DFT results

At the HSE06 level, BaAg2SiS4 [I222] shows a theoretical least direct gap of 2.24 eV and a theoretical band gap with spin-orbit coupling of 1.96 eV. In experiments on BaAg2SiS4 (I-42m), the smallest direct gap is 2.7 eV (powder, diffuse reflectance) and the band gap is 2.2 eV (powder, diffuse reflectance).
According to HSE06, Sc2AlSe [Cmcm] has a theoretical band gap of 0.00 eV.
At the r²SCAN level, Sc2InSe4 [Cmcm] shows a formation energy of -1.49 eV per atom.
According to r²SCAN, Sc7ZrW12O48 [P1] has a formation energy of -2.77 eV per atom.
At the derived from r²SCAN, and from the RPA on the lowest face (on RPBE's orbitals, with r²SCAN's relaxation) level, YCo2B2 [I4/mmm] shows a ratio of shear modulus times atomic spacing to surface energy by the RPA of 11.8.
At the r²SCAN level, Er3InSe2 [Immm] shows a shear modulus of 43 GPa and a Young's modulus of 108 GPa.
According to r²SCAN+rVV10, the (1 1 0) face of In5Bi3 [I4/mcm] has a surface energy of 0.53 J/m².
According to r²SCAN, the (3 1 0) face of Cr3Si-type Nb3Pt has a work function of 4.05 eV.